First-principles data

With r²SCAN, we obtain for La$_3$InS (Pm$\bar{3}$m) an average volume per atom of 33.5 Å3/atom.
Calculations on In$_2$AlNAs$_2$ (P3m1) with rev-vdW-DF2 yield a density of electronic states g(E) within roughly 0.2 eV on either side of the Fermi level of 0.115 states/eV per atom.
Calculations on α-Pt$_2$Si with LDA yield a lowest ω$_{opt}$(Γ) (< 0 if imaginary) of 138.1 1/cm.
With TASK, we obtain for Cs2AgRhCl6 (Fm-3m) an average electron effective mass of 0.52 m₀.
Calculations on Fr2Li2Hg2Te3Se (C2) with GGA-PBEsol yield a bulk modulus K of 22 GPa.
With LDA, we obtain for ordered PbSe$_{0.8}$Te$_{0.2}$ (C2/m) an average volume per atom of 28.0 Å3/atom.
With PBEsol+DMFT, we obtain for WPt2Ni2 (C2/m) a long-time d-shell moment in the paramagnet (maximum over sites) of 0.098 μB, a max. d-shell μ$_{inst}$ of 1.035 μB and a m*/m$_{band}$ of 1.239.
Calculations on In$_2$Ga$_2$AlP$_5$ (I$\bar{4}$m2) with r²SCAN (remark: without LO-TO splitting) yield a top zone-centre optical mode of 440 1/cm.
Calculations on Mg$_3$Rh$_3$Ge (R$\bar{3}$m) with HSE yield a density of electronic states g(E) within roughly 0.2 eV on either side of the Fermi level of 0.139 states/eV per atom.
With optB88-vdW, we obtain for CdAlSbSe (R3m) a direction-averaged hole mass m$_h$ (harmonic mean) of 0.149 m₀, a shear modulus (VRH average) of 21.52 GPa, a Young's modulus E in the Hill approximation of 55.94 GPa, a C$_{11}$ of 78.77 GPa and a C$_{12}$ of 30.44 GPa.
When unstrained TaNO (C2/m) is measured, the smallest direct gap is 2.59 eV (powder, optical). Calculations on TaNO (I4$_1$md) (under biaxial strain of -4.5% in the (001) plane, other dimensions fixed) with LC-ωPBE yield a calculated min. direct gap of 8.486 eV, a total energy per atom referenced to zero strain of 121.0 meV atom⁻¹ and a half-trace of the in-plane stress tensor (compression negative) of -35.73 GPa.
Calculations on dhcp Pd (P6$_3$/mmc) (uniaxially strained by +1.6% along [11$\bar{2}$0]) with LDA yield a density of electronic states g(E) within roughly 0.2 eV on either side of the Fermi level of 2.198 states/eV per atom and a Fermi velocity averaged over the Fermi surface of 2.354 10⁵ m/s.